| Crystal | Space group | System | experimental value | Functional | Remark | Result |
|---|---|---|---|---|---|---|
| Ti4NiRh | P4/mmm | -1% equibiaxial strain in (001) | - | GGA-PBEsol | - | volume 14.3 Å³/atom |
| RhNiCu3Al5 | P4mm | +1% equibiaxial strain in (100) | - | WC | - | density of states within about 0.2 eV of the Fermi level 0.311 states/eV per atom |
| Hf3NbRh12 | Im-3m | under an applied pressure of 2 GPa | - | r²SCAN | - | volume 14.7 Å³/atom |
| CO2 phase III | - | under an applied pressure of 2 GPa | - | LDA | - | hole mass (harmonic mean over directions) 2.089 m_e |
| Ni2Ag2In5Bi | P3m1 | under an applied pressure of 1 GPa | - | GGA-PBEsol | - | density of states within about 0.2 eV of the Fermi level 0.466 states/eV per atom |
| TaVNi6 | Pmm2 | - | - | rSCAN | - | calculated band gap 0.00 eV |
| AuPSe2 | Pm | at the lattice parameters of AuPS2 | - | r2SCAN+rVV10 | - | density of states within about 0.2 eV of the Fermi level 0.251 states/eV per atom; mean Fermi velocity 3.188 10⁵ m/s |
| CrWP8 | C2 | - | - | GGA-PBEsol | - | formation energy -0.34 eV/atom |
| Ba2NbSnO6 | P4/mmm | - | - | SevenNet-l3i5 (machine-learned potential) | - | shear modulus (Hill average) 72.71 GPa; Young's modulus (Hill average) 179.7 GPa; elastic constant C11 210.5 GPa; elastic constant C12 70.57 GPa; elastic constant C13 53.71 GPa; elastic constant C33 242.1 GPa |
| LiZnFeO3 | C2 | - | - | LDA | doubtful: it includes the strain energy of another functional's geometry | formation energy -1.80 eV/atom |
| Ca2Ta2O7 | Fd-3m | -1% uniaxial strain along [110] | - | DD-RSH-CAM | - | calculated smallest direct gap 4.549 eV |
| CdAt2 | I-42d | - | - | HISS | - | volume 46.5 Å³/atom |
| TaAg | P4/mmm | - | - | HSE12s | - | elastic constant C13 122.7 GPa; elastic constant C33 219.6 GPa; elastic constant C44 95.55 GPa; Poisson's ratio (Hill average) 0.364; longitudinal speed of sound in a polycrystal 4.051 km/s; transverse speed of sound in a polycrystal 1.873 km/s |
| V2CoNiSi2 | P-4m2 | -1% equibiaxial strain in (001) | - | AM05 | doubtful | net magnetic moment 0.00 μB/atom |
| MgAg2Mn2O6 | R-3 | - | - | PBEsol+SOC | - | largest spin moment on one atom 2.758 μB; largest orbital moment on one atom, in size 0.020 μB |
| Li3TaO4 | Pm | - | - | LDA | doubtful: it includes the strain energy of another functional's geometry | energy relative to the Pmn21 order 163.3 meV/atom |
| gamma-glycine (C2H5NO2) | - | under an applied pressure of 4 GPa | - | r2SCAN+D3(BJ) | - | mean electron effective mass 2.00 m_e |
| Cd4HgZnTe6 | P3m1 | - | - | mBEEF | - | calculated smallest direct gap 0.535 eV |
| Sn5Pb3Si2 | Imm2 | - | - | PET-MAD-S 1.6 (machine-learned potential) | - | lowest optical phonon at the zone centre (negative if imaginary) 21.08 cm⁻¹ |
| PdSi | Pm-3m | under an applied pressure of 3 GPa | - | r²SCAN | - | bulk modulus 179 GPa |
| TaFe6Ga | P4/mmm | - | - | GGA-PBEsol | - | formation energy -0.09 eV/atom |
| Sr2Cu2GaGe3 | Amm2 | - | - | LDA+SOC | - | calculated band gap 0.00 eV |
| Sn3Bi2Se3Te3 | C2/m | +2% biaxial strain in the (010) plane | - | HSE | - | calculated band gap 0.00 eV |
| PdNb2Se6 | - | two-dimensional structure | - | r²SCAN | - | work function 5.33 eV |
| Cu2HgSnSeTe3 | Ama2 | - | - | GGA-PBEsol | - | volume 28.2 Å³/atom |
| Pt4Mg3Al | I4/mmm | - | - | r²SCAN | - | formation energy -0.98 eV/atom |
| NbP | Pnma | - | NbP (I41md): bulk modulus 207 GPa (synchrotron XRD in a diamond anvil cell) | GGA-PBEsol | - | bulk modulus 201 GPa |
| LaMn2GeSi | I4mm | ferromagnetic | - | r²SCAN | - | net magnetic moment 0.85 μB/atom |
| ordered CdS0.5Se0.5 | P3m1 | shear strain of +3.38% between the [11-20] and [1-100] directions | - | HSE06@PBE | - | calculated band gap 1.43 eV |
| Ca3AlN3 | Cmcm | - | - | r²SCAN | doubtful: it includes the strain energy of another functional's geometry | formation energy -1.14 eV/atom |
| NiPtSe2 | Pnnm | - | - | PBEsol+DMFT | - | largest lasting moment of a d shell in the paramagnet 0.186 μB; largest instantaneous moment of a d shell 1.034 μB; mass enhancement of the quasiparticles 1.366 |
| TiPt2Al5 | I4/mmm | - | - | PBEsol+DMFT | - | largest lasting moment of a d shell in the paramagnet 0.117 μB; largest instantaneous moment of a d shell 1.635 μB; mass enhancement of the quasiparticles 1.073 |